Computed values

| formula | space group | system | functional | remark | result | lab value |
|---|---|---|---|---|---|---|
| zinc-blende BP | F-43m, cubic | - | GGA-PBEsol | - | ρ 3.004 g/cc; average distance from each atom to its closest neighbor 1.957 angstrom; lattice constant a 4.521 angstrom; P-site bond length averaged over the 4 nearest neighbours 1.957 angstrom | density 2.97 g/cm³ (sphalerite, theoretical (X-ray) density), a = 4.538 Å |
| rhombohedral WSSe | R3m, rhombohedral | +1.5% biaxial strain in (0001), no Poisson relaxation | GFN1-xTB (tight binding) | - | lowest zone-center optical phonon frequency (negative if imaginary) 210.5 cm^-1 | - |
| La3Co2 | R-3 | - | BLYP | - | volume per atom 26.5 Å³ per atom | - |
| trigonal Cd3SSeTe | P3m1, trigonal | - | PET-OMat-S (machine-learned potential) | - | lowest zone-center optical phonon frequency (negative if imaginary) 27.18 cm^-1 | - |
| HfSiO4 | P2 | - | MACE-MPA-0 (machine-learned potential) | - | volume per atom 18.7 Å³ per atom | HfSiO4 (I41/amd): volume 10.73 Å³/atom (diffraction) |
| monoclinic Cu3Pt | C2/m, monoclinic | [100]–[010] shear strain: +2.25% | GGA-PBEsol | - | computed energy band gap 0.00 eV | unstrained Cu3Pt (disordered fcc (A1), Fm-3m): band gap 0 eV (metallic, no gap) |
| rhombohedral ScYO3 | R-3c, rhombohedral | - | GGA-PBEsol | - | volume per atom 12.3 Å³ per atom | - |
| AlB5N6 | P-6m2 | - | HSE | - | computed minimum vertical band gap 4.004 eV | - |
| rhombohedral Al2AsSb | R3m, rhombohedral | [0001] axis strained uniaxially by -3% | GGA-PBEsol | - | lowest zone-center optical phonon frequency (negative if imaginary) 51.63 cm^-1 | - |
| rhombohedral Al2PAs | R3m, rhombohedral | - | GW (G0W0 from PBE) | - | computed energy band gap 2.05 eV | - |
| anhydrite (CaSO4) | Cmcm, orthorhombic | (100) in-plane biaxial strain of +0.5% | r²SCAN+rVV10 | doubtful | mh* (harmonic average over directions) 3.506 m_0 | - |
| tetragonal Ti2HfSi2 | I4/mmm, tetragonal | +2.4% biaxial strain in (110), no Poisson relaxation | GGA-PBEsol | - | density of states N(E) averaged over approximately EF ± 0.2 eV 0.714 states/eV per atom | - |
| InGaAl2Se6 | R3 | - | WC | - | Hill shear modulus 31.10 GPa; Young's modulus E in the Hill approximation 81.34 GPa; single-crystal elastic constant C11 120.0 GPa; single-crystal elastic constant C12 56.19 GPa; single-crystal elastic constant C13 41.46 GPa; single-crystal elastic constant C33 117.2 GPa | - |
| cubic BaB6 | Pm-3m, cubic | - | GGA-PBEsol | without LO-TO splitting | highest phonon wavenumber at q = 0 (without LO–TO splitting) 1128 cm^-1 | - |
| orthorhombic MoW3Se8 | Imm2, orthorhombic | (001) in-plane biaxial strain of -0.5% | LDA | - | computed minimum vertical band gap 1.252 eV | - |
| cubic diamond (C) | - | P = 8 GPa | GW (G0W0 from PBE) | - | computed energy band gap 5.58 eV | C (diamond, Fd-3m) at ambient pressure: band gap 5.4 eV (298 K) |
| trigonal ZnCd2MgSe4 | P3m1, trigonal | - | PBE+D4 | - | computed minimum vertical band gap 1.002 eV | - |
| tetragonal NiCoCaP2 | I-4m2, tetragonal | - | GGA-PBE | - | density of states N(E) averaged over approximately EF ± 0.2 eV 0.694 states/eV per atom; DOS spin polarization near EF -31.80 %; largest single-site spin moment (m_max) 0.535 μ_B | - |
| Sr2ZrTiO6 | Fm-3m | - | r²SCAN0 | - | computed energy band gap 5.02 eV | - |
| In6TeSe2S3 | Cm | - | PBE+D3(BJ) | - | effective mass of electrons 0.09 m_0 | - |
| tetragonal Ti2AgLaO6 | P4/mmm, tetragonal | +3.6% biaxial strain in (001), no Poisson relaxation | GGA-PBEsol | doubtful | effective mass of electrons 0.66 m_0 | - |
| ReTe2 | - | free-standing 2D crystal | LDA | - | vacuum work function 3.92 eV | - |
| monoclinic Sn2GeSiO8 | P2/m, monoclinic | (001) in-plane biaxial strain of -3% | GGA-PBEsol | - | computed energy band gap 1.93 eV | - |
| tetragonal RuTiSr2S6 | I4/m, tetragonal | - | MACE-MPA-0 (machine-learned potential) | without LO-TO splitting | highest phonon wavenumber at q = 0 (without LO–TO splitting) 381 cm^-1 | - |